r2SCAN+rVV10 gives AuI2Cl in C2/m a ΔH_f of -0.1 eV per atom. r2SCAN+rVV10 predicts that GaBrF in P2_1/c has a volume of 24 Å³/atom. DFT-r2SCAN gives KTaO2(OH)2 in P31m a total magnetic moment per atom of 0.0 μB/atom. a calculation of effective masses (r2SCAN on HSE06's structure, without spin-orbit coupling) gives ZnSnTeO6 in P312 a lowest hole effective mass in any crystal direction of 1.54 mₑ, a maximum eigenvalue of the hole effective-mass tensor of 15.1 mₑ, an energy separation to the next band at the valence band maximum of 0.37 eV, a smallest splitting between the lowest and next conduction bands near the conduction band minimum of 4.28 eV and a smallest separation ΔE_min to the next band for near-edge hole states of 0.12 eV. r2SCAN, of the electrons alone, at long wavelengths gives beta-sodium azide an optical anisotropy Δn of 0.407 and a refractive index (RI) of 1.515. In experiments on it, the size of the birefringence is 0.36 (at 589 nm) and the refractive index is 1.52 (along c). DFT-r2SCAN predicts that calcium cadmium nitride (Ca3CdN) in Pm-3m has a volume of 24 Å³/atom. DFT-r2SCAN predicts that intermetallic Ga4Al6Sn in I4/mmm has a solar absorptance α_s (flat surface) of 8 %, a quasi-static Q_LSPR (−ε_1/ε_2) at 633 nm of 2.60, a reflectivity R(λ = 633 nm) of 91 %, a luminous transmittance in daylight (10 nm film) of 8 %, a difference in reflectivity between polarization directions at a wavelength of 633 nm of 1 points and an imaginary part of the interband dielectric function averaged over 800–2500 nm of 103.7. DD-r2SCANH with spin-orbit coupling gives alpha-quartz germanium(IV) oxide in P3_121 a DD-r2SCANH minimum direct gap minus fundamental gap of 0.05 eV. Boltzmann equation in PET-MAD (on a structure that the potential relaxed and DFT didn't) gives sodium thallium oxide (NaTlO2) in R-3m (temperature: 300) an isotropic average of the lattice thermal conductivity κ_l at room temperature from MLP-based BTE calculations of 5.60 W/(m K), a phonon thermal conductivity in the direction of highest conductivity at room temperature from Boltzmann transport calculations with an ML potential of 6.50 W/(m K), a κ_L along the lowest-κ direction at room temperature (MLIP, BTE) of 3.80 W/(m K), a κ_L anisotropy (max/min) at room temperature from the phonon BTE with an ML potential of 1.72, an isotopically pure mean κ_L at room temperature (MLIP, BTE) of 5.60 W/(m K) and an avg. phonon linewidth/frequency (300 K, BTE, ML potential) of 4.6 %. DFT-r2SCAN predicts that intermetallic BaLaIn2 in I4/mmm has a volume of 33 Å³/atom. DFT-r2SCAN predicts that lutetium technetium manganese boride (LuTcMn2B2) in Cmmm has a max. atomic moment of 2.74 Bohr magnetons, a μ_0M_s of 0.92 T, a spin polarization ratio at the Fermi energy (absolute value) of 13 % and an energetic preference for ferromagnetism over the lowest-lying alternative ordering of 27 meV per magnetic atom. DFT-HSE06 gives HfGeTe4 in C2/m a theoretical band gap of 0.3 eV. Experimentally, HfGeTe4 (Cmc21) has a band gap of 0.6 eV (UV-vis-NIR absorption). DFT-r2SCAN gives sodium silver rhodium oxide (NaAgRh2O4) in P2/m a volume of 11 Å³/atom. DFT-PBEsol predicts that zirconium cadmium telluride (Zr2CdTe) in Fm-3m has a total magnetic moment per atom of 0.0 μB/atom. a calculation of effective masses (r2SCAN on HSE06's structure, without spin-orbit coupling) predicts that Zn3SiO5 in R3m has a lowest hole effective mass in any crystal direction of 10.37 mₑ, a maximum eigenvalue of the hole effective-mass tensor of 20.1 mₑ, an energy separation to the next band at the valence band maximum of 0.24 eV, a smallest splitting between the lowest and next conduction bands near the conduction band minimum of 4.63 eV and a smallest separation ΔE_min to the next band for near-edge hole states of 0.02 eV. DFT-HSE06 gives cadmium metaniobate in P-3 a static ε_r of 23. DFT-PBEsol predicts that lutetium nickel boride (LuNiB4) in Cmmm has a fully quasi-harmonic average linear thermal expansivity at room temperature using the PBEsol functional of 7.6 10⁻⁶/K and a magnitude ratio of negative to positive mode contributions to the CTE at room temperature (PBEsol) of 0.0 %. r2SCAN+rVV10 predicts that Li4BaCd in P-3m1 has a mass per unit volume of 2.70 g/cm3, an E_hull (compound itself excluded from the hull) of 35 meV per atom, an atomization energy per atom of 1.75 eV per atom and a density of states at the Fermi level of 0.66 per eV per atom. PBEsol, at 300 K with vibrations gives samarium protactinium nitride (SmPaN2) in R-3m a PBEsol volume at room temperature including vibrational effects of 15.31 Å³/atom. DFT-r2SCAN gives zirconium titanium germanide (ZrTiGe) in I4/mmm a max. atomic moment of 0.76 Bohr magnetons, a μ_0M_s of 0.00 T, a spin polarization ratio at the Fermi energy (absolute value) of 0.0 % and an energetic preference for ferromagnetism over the lowest-lying alternative ordering of -9 meV per magnetic atom. DFT-r2SCAN gives silver sulfocyanide in R3m a total magnetic moment per atom of 0.0 μB/atom. rev-vdW-DF2 gives ZrGeO3 in R-3 a total magnetic moment per atom of 0.0 μB/atom. r2SCAN+D4 predicts that half-Heusler ZrRhBi has a mass per unit volume of 10.26 g/cm3 and an E_hull (compound itself excluded from the hull) of -231 meV per atom. r2SCAN+D4 gives CdIBr in Pmmn a volume of 37 Å³/atom.